Calculated properties

Y4FeNi3 intermetallic (I4/mmm) by HSE06 → calculated band gap 0.0 eV
orthorhombic AgInS2 by HSE06 → calculated band gap 1.6 eV; vs expt.: band gap 1.98 eV (300 K, polarized electroreflectance)
ordered ZnSe0.2Te0.8 (Cm) by GW (G0W0@r2SCAN) → calculated band gap 2.3 eV
Fe10CoNi intermetallic (P-1) by HISS → calculated band gap 0.0 eV
ordered In0.8Al0.2As0.8Sb0.2 (Imm2) by HSE06 → calculated band gap 0.6 eV
Sr2NCl (Fd-3m) by AM05 → calculated band gap 1.4 eV
Al3Se2S (C2/m), C2/m order by HSE06 → calculated band gap 0.0 eV
CdY2Cu2 intermetallic (P4/mbm) by AM05 → calculated band gap 0.0 eV
C16H10ZnN4O2 (P-1), at 3 GPa by DD-RSH-CAM → calculated band gap 4.3 eV
N3Cl (Cmc2_1), at 4 GPa by HSE06+D3 → calculated band gap 3.5 eV
Sn2PtSe6 (C2/m), +1% biaxial strain in the (001) plane by rev-vdW-DF2 → calculated band gap 0.0 eV
MoRu4Al3 (Cmmm) by PBEsol → calculated band gap 0.0 eV
ordered HgSe0.8Te0.2 (P3m1), under uniaxial strain of -0.5% in the [0001] direction by r²SCAN → calculated band gap 0.0 eV
KMnCl3 (Pm-3m), -1% biaxial strain in the (111) plane by GW (G0W0@HSE06) → calculated band gap 6.7 eV
tantalum selenide TaSe2 (R-3m), +2.4% axial strain along [1-100] at fixed cross-section by HSE06+D3(BJ) → calculated band gap 0.0 eV; vs expt.: unstrained TaSe2 (phase not stated): band gap 0 eV (a metal, no gap)
NbPd2Al intermetallic (P6_3/mmc) by HSE06 → calculated band gap 0.0 eV